Simulation summary

| Compound | Symmetry | System | measured | Theory | Result |
|---|---|---|---|---|---|
| BiSrAsO6 | P312 | - | - | SG4 | static ε_r 11.8 |
| α-germanium monoselenide | Pnma | -1% uniaxial strain along [010] | - | r2SCAN+rVV10 | longest Se bond length in the first coordination shell 2.559 Å; average transverse strain 0.510 % |
| Cu2ZnSnSe3Te | Cm | - | - | r2SCAN | D(E) averaged from about 0.2 eV below to about 0.2 eV above E_F 0.041 states/eV per atom |
| AlMoO4 | Cmmm | on the lattice of MoInO4 | - | HSE06 | magnetic moment 0.17 Bohr magnetons per atom |
| AlInP2 | R3m | +2% biaxial strain in the (11-20) plane | Al0.5In0.5P (alloy, F-43m): smallest direct gap = 2.69 eV (film, 5 K) | HSE06 | theoretical smallest direct gap 1.896 eV |
| Ba2ZrFeO6 | Fm-3m | - | - | BEEF-vdW | magnetic moment 0.40 Bohr magnetons per atom |
| InSrBa2C | P4/mmm | - | - | MACE-MPA-0 (machine-learned potential) | volume 35.1 Å³/atom |
| AlIn4Sb3P2 | Cm | - | - | PET-OMAD-S (machine-learned potential) | enthalpy of formation -0.13 eV atom⁻¹ |
| NiPt | R-3m | +1% biaxial strain in the (11-20) plane | - | r2SCAN | volume 13.6 Å³/atom |
| GeHgSeTe | P-6m2 | - | - | HISS | theoretical bandgap energy 0.00 eV |
| SnAu6W | P4/mmm | - | - | HSE06 | theoretical bandgap energy 0.00 eV |
| Zn4SSe2Te | P-4m2 | - | - | r2SCAN | static ε_r 9.7 |